GGA-PBEsol predicts that tetragonal MgSe (magnesium selenide) (No. 136) (+0.8% biaxial strain in the (100) plane) (remark: without LO-TO splitting) has a top optical phonon of 307 cm-1.
PET-MAD-S 1.6 (machine-learned potential) predicts that cubic tin dioxide (No. 205) (+0.75% shear strain between [110] and [001]) (remark: without LO-TO splitting) has a top optical phonon of 662 cm-1. As measured, unstrained SnO2 (rutile, P42/mnm) has a highest zone-centre phonon of 782 cm⁻¹ (single crystal, B2g).
GGA-PBEsol gives orthorhombic AlKRbF5 (No. 47) (+1.5% shear strain between [010] and [100]) (remark: without LO-TO splitting) a top optical phonon of 620 cm-1.
GFN1-xTB (tight binding) predicts that orthorhombic SnGe2 (No. 44) (remark: without LO-TO splitting) has a top optical phonon of 249 cm-1.
GGA-PBEsol gives Ga2B2AsBi3 (C2) (remark: without LO-TO splitting) a top optical phonon of 554 cm-1.
GGA-PBEsol gives orthorhombic Pt8La2SrBa (No. 71) (on the lattice of BaSrLa2Au8) (remark: without LO-TO splitting) a top optical phonon of 129 cm-1.
HSE06 hybrid DFT predicts that ZrRuSi2 (R-3m) (on the lattice of ZrCoSi2) (remark: without LO-TO splitting) has a top optical phonon of 456 cm-1.
HSE06 hybrid DFT predicts that tetragonal RhRuBa2Ge2 (No. 115) (-1% uniaxial strain along [100]) (remark: without LO-TO splitting) has a top optical phonon of 276 cm-1.
r2SCAN meta-GGA predicts that ZB gallium arsenide (+3.6% uniaxial strain along [111]) (remark: without LO-TO splitting) has a top optical phonon of 262 cm-1. In the lab, unstrained GaAs (F-43m) shows a highest zone-centre phonon of 267.5 cm⁻¹ (zone-centre TO phonon).
GGA-PBEsol gives cubic ZrAg3NaS4 (No. 215) (remark: without LO-TO splitting) a top optical phonon of 373 cm-1.
HSE06 hybrid DFT predicts that Zn2GaPN4 (I-4) (+2% biaxial strain in the (001) plane) (remark: without LO-TO splitting) has a top optical phonon of 891 cm-1.
GGA-PBEsol gives AgBiW2O8 (I-4) (remark: without LO-TO splitting) a top optical phonon of 883 cm-1.
PET-OMat-S (machine-learned potential) predicts that cubic InCu2Ta (No. 225) (+2% biaxial strain in the (110) plane) (remark: without LO-TO splitting) has a top optical phonon of 181 cm-1.
PET-OMat-S (machine-learned potential) predicts that cubic InAuHf (No. 216) (remark: without LO-TO splitting) has a top optical phonon of 155 cm-1.
GGA-PBEsol predicts that orthorhombic Au4K4Se2TeS (No. 44) (remark: without LO-TO splitting) has a top optical phonon of 331 cm-1.
r2SCAN meta-GGA predicts that tetragonal PdV4 (No. 139) (remark: without LO-TO splitting) has a top optical phonon of 312 cm-1.
HSE06+D3(BJ) gives triclinic InBr2I (No. 2) (at 2 GPa) (remark: without LO-TO splitting) a top optical phonon of 258 cm-1.
GGA-PBEsol predicts that monoclinic Ag2B2SeTe3 (No. 5) (+1.5% biaxial strain in the (001) plane) (remark: without LO-TO splitting) has a top optical phonon of 543 cm-1.
GGA-PBEsol gives tetragonal AuO (No. 88) (remark: without LO-TO splitting) a top optical phonon of 629 cm-1.
r2SCAN meta-GGA gives OsGa3 (P42/mnm) (-1.2% biaxial strain in the (001) plane) (remark: without LO-TO splitting) a top optical phonon of 326 cm-1.
GGA-PBEsol gives tetragonal PdW8 (No. 139) (remark: without LO-TO splitting) a top optical phonon of 205 cm-1.
rVV10 gives triclinic PN2F5 (No. 1) (at 3 GPa) (remark: without LO-TO splitting) a top optical phonon of 2325 cm-1.
PET-OMAD-S (machine-learned potential) predicts that orthorhombic AuZr2B2 (No. 65) (remark: without LO-TO splitting) has a top optical phonon of 872 cm-1.
GGA-PBEsol predicts that rhombohedral BaCsN3O6 (No. 146) (remark: without LO-TO splitting) has a top optical phonon of 1344 cm-1.